Computed values

CsCrP2Se7 in C2, at 0.5 GPa
functional: PBE
lattice parameter a: 9.194 Å
lattice parameter b: 10.20 Å
unit cell dimension c: 7.171 Å
mass per unit volume: 3.985 g/cm³
average nearest-neighbour interatomic distance: 2.384 Å
shortest bond length from P to its first coordination sphere: 2.204 Å

Ga6AsN5 in P31m, +1.6% biaxial strain in the (0001) plane
functional: PBE
lattice parameter a: 5.909 Å
unit cell dimension c: 5.420 Å
mass per unit volume: 5.707 g/cm³
average nearest-neighbour interatomic distance: 2.029 Å
shortest bond length from N to its first coordination sphere: 1.973 Å
longest N bond length in the first coordination shell: 2.104 Å

ordered LaTa0.5Nb0.5O4 in P2, -1% uniaxial strain along [001]
functional: PBEsol
lattice parameter a: 5.306 Å
lattice parameter b: 5.687 Å
unit cell dimension c: 5.402 Å
mass per unit volume: 6.971 g/cm³
average nearest-neighbour interatomic distance: 1.999 Å
shortest bond length from Nb to its first coordination sphere: 1.856 Å

NbVN2 in P-6m2
functional: PBEsol
lattice parameter a: 2.868 Å
unit cell dimension c: 5.300 Å
mass per unit volume: 7.558 g/cm³
average nearest-neighbour interatomic distance: 2.101 Å

TiW in Cmmm, +1.6% biaxial strain in the (010) plane
functional: PBE
lattice parameter a: 3.224 Å
lattice parameter b: 4.479 Å
unit cell dimension c: 4.559 Å
mass per unit volume: 11.69 g/cm³
average nearest-neighbour interatomic distance: 2.759 Å
shortest bond length from W to its first coordination sphere: 2.759 Å

TaCo2P in I41/amd
functional: PBE
lattice parameter a: 3.533 Å
unit cell dimension c: 31.45 Å

KSrVO4 in Pnma
functional: PBE
lattice parameter a: 7.532 Å
lattice parameter b: 5.929 Å
unit cell dimension c: 10.09 Å
mass per unit volume: 3.561 g/cm³
average nearest-neighbour interatomic distance: 1.968 Å
shortest bond length from Sr to its first coordination sphere: 2.580 Å
experiment: a = 7.4, b = 5.812, c = 9.961 Å (diffraction, on the paper's own axes)

Ta2NbV3N6 in P-6
functional: r²SCAN
lattice parameter a: 5.068 Å
unit cell dimension c: 5.661 Å
mass per unit volume: 9.120 g/cm³
average nearest-neighbour interatomic distance: 1.981 Å
shortest bond length from Ta to its first coordination sphere: 2.126 Å
longest Ta bond length in the first coordination shell: 2.136 Å